Calculated properties

compound	symmetry	case	measured	theory	electron affinity χ [eV]
orthorhombic HfSiO₄ (hafnium silicate)	Cmmm	(010) face, 13.1 Å slab	-	PBE	5.4
trigonal GaAl₂As₂Sb(112̄0) surface	P3m1	6.2 Å slab	-	PBEsol	5.0
In2TeSe	-	sheet	-	HSE03	3.7
MgZnO2	-	(11-20) film, about 8 Å thick ({110} on the underlying cubic axes), with Ni for the outermost Mg	-	PBEsol	5.1
GaP (gallium phosphide)	-	(110) face, 7.7 Å slab	electron affinity 3.74 eV ((110) face, photoemission ionisation energy less the band gap)	PBE	4.1
InN (indium nitride)	-	(112̄0) face, 5.4 Å slab	InN (P63mc): electron affinity 5.8 eV (approximate)	PBE	4.8
orthorhombic ZrSiN₂F₂(010) surface	Fdd2	4.9 Å slab	-	PBEsol	3.7
Bi2S3	-	sheet	-	PBE	5.4
rhombohedral GaAl₄P₅(112̄0) surface	R3m	3.9 Å slab	-	PBEsol	3.9
AlP (aluminum phosphide)	-	(110) film, film thickness ~10 Å	-	PBEsol	4.8
monoclinic InGaAs₂(010) surface	Cm	10.5 Å slab	-	PBE	4.2
NaSbSSe	R3m	(11-20) surface, 8.1 Å film	-	HSE06@PBE	2.8